compound  symmetry  system  functional  remark  result  measured
intermetallic MoRh  P4/mmm, no. 123  -  DFT-PBEsol  -  density of states N(E) averaged over approximately E<sub>F</sub> ± 0.2 eV 0.512 states/eV per atom; average Fermi velocity 7.329 10⁵ m/s  -
cesium mercury chloride CsHgCl<sub>3</sub>  Pm-3m, no. 221  on the lattice of CsPbCl3  DFT-PBEsol  -  density of states N(E) averaged over approximately E<sub>F</sub> ± 0.2 eV 0.178 states/eV per atom; G<sub>H</sub> 6.17 GPa; VRH Young's modulus 15.54 GPa; C11 16.72 GPa; C12 7.82 GPa; Poisson's ratio (Voigt–Reuss–Hill average) 0.260  -
C<sub>14</sub>H<sub>4</sub>S<sub>12</sub>  P-1, no. 2  -  rVV10  -  E<sub>f</sub> 0.20 eV/atom  -
iridium telluride Ir<sub>3</sub>Te<sub>4</sub>  R-3m, no. 166  -  BLYP  -  theoretical band gap 0.00 eV  -
ordered Sc<sub>0.5</sub>Ga<sub>0.5</sub>N  P3m1, no. 156  -  DFT (LDA)  -  CBM effective mass 0.23 m_0  -
SiCl<sub>3</sub>  R-3, no. 148  -  HSE06+D3  -  theoretical lowest direct bandgap 6.577 eV; harmonic mean of the directional hole effective masses 2.419 m_0  -
intermetallic WFe<sub>5</sub>  P-62m, no. 189  -  EAM (force field)  -  C11 58.58 GPa; C12 304.5 GPa; C13 55.30 GPa; C33 227.6 GPa; C44 13.85 GPa  -
GdNi4In  F-43m  -  DFT (r2SCAN)  -  magnetic moment 1.13 μB/atom  saturation moment per atom 1.15 μB (powder, 2 K, SQUID magnetometry)
ordered Ta<sub>0.4</sub>Nb<sub>0.6</sub>  I4/mmm, no. 139  -  r2SCAN+SOC  -  E<sub>f</sub> 0.00 eV/atom  -
MoSn<sub>3</sub>S<sub>6</sub>Se<sub>2</sub>  C2/m, no. 12  -  DFT (r2SCAN)  -  V/N 24.1 A^3/atom  -
ordered Al<sub>0.5</sub>In<sub>0.5</sub>S  R3m, no. 160  -  hybrid DFT (HSE06)  -  V/N 20.1 A^3/atom  -
thallium gallium aluminum antimonide TlGa<sub>3</sub>Al<sub>3</sub>Sb<sub>7</sub>  R3m, no. 160  -  PET-OMat-S+D3(BJ) (machine-learned potential)  without LO-TO splitting  highest phonon wavenumber at q = 0 (without LO–TO splitting) 328 cm^-1  -
zirconium silicide ZrSi<sub>3</sub>  Pm-3m, no. 221  -  GAM  -  V/N 13.8 A^3/atom  -
C12H18Cd2Cl4N6S2  P-1  -  PET-OMAD-S+D3(BJ) (machine-learned potential)  -  V/N 11.4 A^3/atom  volume 12.17 Å³/atom (150 K, diffraction)
K2NiF4-type dicalcium silicate  -  -  DFT (r2SCAN)  -  B<sub>0</sub> 172 GPa  Ca2SiO4 (P21/c): bulk modulus 103 GPa (powder)
KNbSe2  P63/mmc  -  optB88-vdW  -  C33 125.3 GPa; C44 38.75 GPa; Poisson's ratio (Voigt–Reuss–Hill average) 0.234; v<sub>L</sub> (polycrystal) 4.659 km/s; polycrystalline transverse sound velocity 2.744 km/s; θ<sub>D</sub> from the mean sound velocity 317.4 K  -
Cd<sub>3</sub>Be<sub>2</sub>Se<sub>4</sub>Te  Imm2, no. 44  -  DFT-PBEsol  -  lowest optical phonon frequency at Γ (imaginary shown as negative) 26.09 cm^-1  -
L12 FePd3  Pm-3m  -  DFT (LDA)  -  density of states N(E) averaged over approximately E<sub>F</sub> ± 0.2 eV 1.134 states/eV per atom; spin polarization P close to the Fermi level -55.88 %; largest atomic spin magnetic moment 3.123 μ_B  ordered moment 3.1 μB (ordered, for Fe)
lithium titanium vanadium oxide Li<sub>4</sub>TiV<sub>3</sub>O<sub>8</sub>  P-1, no. 2  -  DFT (r2SCAN)  -  magnetic moment 0.18 μB/atom  -
zirconium titanium platinum silicide ZrTi<sub>2</sub>Pt<sub>3</sub>Si<sub>3</sub>  P3m1, no. 156  +1% biaxial strain in the (0001) plane  hybrid DFT (HSE06)  -  lattice constant a 4.229 Å; unit-cell edge length c 10.22 Å; ρ 8.985 g cm⁻³; average nearest-neighbor distance 2.527 Å; shortest center-to-vertex distance in the Ti coordination polyhedron 2.503 Å; longest center-to-vertex distance in the Ti coordination polyhedron 2.577 Å  -
ordered LaAl<sub>0.75</sub>In<sub>0.25</sub>  C2/m, no. 12  -  PET-OMAD-S (machine-learned potential)  -  E<sub>f</sub> -0.46 eV/atom  -
BaVNiP2  I-4m2  +2% biaxial strain in the (001) plane  DFT (LDA)  -  density of states N(E) averaged over approximately E<sub>F</sub> ± 0.2 eV 0.518 states/eV per atom; spin polarization P close to the Fermi level 29.31 %; largest atomic spin magnetic moment 0.737 μ_B; magnetocrystalline anisotropy energy E<sub>MCA</sub> (positive favors an easy axis) 0.009 meV/atom; MAE density (easy axis if positive) 0.077 MJ/m³; orbital magnetic moment μ<sub>L</sub> of the most magnetic species -0.009 μ_B  -
RbLiSiF6  P312  -  hybrid DFT (HSE06)  -  E<sub>f</sub> -3.28 eV/atom  -
Y<sub>2</sub>CrMoCSi<sub>2</sub>  Cm, no. 8  -  r2SCAN+rVV10  -  E<sub>f</sub> -0.64 eV/atom  -